NbOSe [P6₃mc] by SevenNet-l3i5 (machine-learned potential) (remark: doubtful: it includes the strain energy of another functional's geometry) => formation energy -1.25 eV per atom
La₂O₆Se [C2/c] by PBEsol => formation energy -2.45 eV per atom
Cd₂Cl₆Hg [C2/m], ultrathin sheet, 1 monolayer by PBE+D3(BJ) => formation energy -0.96 eV per atom
AuCrS₂ [R3̄m] by PBE => formation energy -0.52 eV per atom
Mo3Te4Se2, sheet by WC => formation energy -0.39 eV per atom
AsHgK₄P [R3m] by WC (remark: doubtful: it includes the strain energy of another functional's geometry) => formation energy -0.41 eV per atom
Cu₃In₂O₆Sc [C2/m] by PBE (remark: doubtful: it includes the strain energy of another functional's geometry) => formation energy -1.47 eV per atom
CaGa₄ [C2/m] by PBE => formation energy -0.36 eV per atom
BaCdFSb [P4/nmm] by PET-MAD-S 1.6 (machine-learned potential) => formation energy -2.04 eV per atom
MoNbSe₄ [Pmmn] by vdW-DF2 (remark: doubtful: it includes the strain energy of another functional's geometry) => formation energy -0.49 eV per atom
MoNTi [I4₁md] by PBEsol => formation energy -0.98 eV per atom
LaNb₂O₈Y [P2] by PBE => formation energy -3.19 eV per atom
potassium tetrachloropalladate(II) [P4/mmm] by PBE (remark: doubtful: it includes the strain energy of another functional's geometry) => formation energy -1.42 eV per atom; vs experiment: formation enthalpy = -1095 kJ/mol, or -1.621 eV/atom (298 K)
TiSnTaS6 [R3], sheet, 1 layer by r2SCAN+D3(BJ) => formation energy -1.00 eV per atom
Br₂Cl₃Cs₂IPb₂ [Fmmm] by PBEsol => formation energy -1.44 eV per atom
η-AuSn₄ [Ccce] by PBE => formation energy -0.07 eV per atom; vs experiment: AuSn4 (phase not stated): formation enthalpy = -9.25 kcal/mol (298.15 K)
GaInSSe [R3m] by PBE+D3 => formation energy -0.61 eV per atom
GePd₆Si₂ [P6̄] by PET-OMat-S (machine-learned potential) => formation energy -0.65 eV per atom
GePd₄Si₃ [Pm] by PBE (remark: doubtful: it includes the strain energy of another functional's geometry) => formation energy -0.50 eV per atom
NbS₄W [Pm] by PET-MAD-S 1.6 (machine-learned potential) (remark: doubtful: it includes the strain energy of another functional's geometry) => formation energy -1.07 eV per atom
Pb₂SSe [P3m1] by PBEsol => formation energy -0.42 eV per atom
PtNiGeSi [P4mm] by PBEsol => formation energy -0.40 eV per atom
Fe₂HfMgRe₂ [Pm] by rev-vdW-DF2 (remark: doubtful: it includes the strain energy of another functional's geometry) => formation energy -0.12 eV per atom
AlInO₃ [R32] by PBEsol (remark: doubtful: it includes the strain energy of another functional's geometry) => formation energy -2.26 eV per atom
arsenic trisulfide [Pnma] by PET-MAD-S 1.6+D3(BJ) (machine-learned potential) => formation energy -0.20 eV per atom; vs experiment: As2S3 (orpiment, P21/c): formation enthalpy = -91.6 kJ/mol, or -0.19 eV/atom (298.15 K)
chalcopyrite CuGaSe2 [I-42d] by PBEsol => formation energy -0.46 eV per atom; vs experiment: formation enthalpy = -316.6 kJ/mol
AlAsInSb [R3m] by r2SCAN (remark: doubtful: it includes the strain energy of another functional's geometry) => formation energy -0.35 eV per atom
ditantalum silicide [I4/mcm] by PBEsol => formation energy -0.60 eV per atom; vs experiment: formation enthalpy = -29.3 kcal/mol (298 K)
orthorhombic Sb2Se3 [Pnma] by vdW-DF-cx (remark: doubtful: it includes the strain energy of another functional's geometry) => formation energy -0.25 eV per atom; vs experiment: formation enthalpy = -128 kJ/mol (at 298.15 K, by direct synthesis calorimetry)
Sc₄Te₂VZr₂ [Amm2] by r2SCAN => formation energy -0.61 eV per atom
SrPd2Ge2 [I4/mmm] by WC (remark: doubtful: it includes the strain energy of another functional's geometry) => formation energy -0.76 eV per atom
HfS₂Se₂Ti [Pm] by PBE+D3(BJ) => formation energy -1.37 eV per atom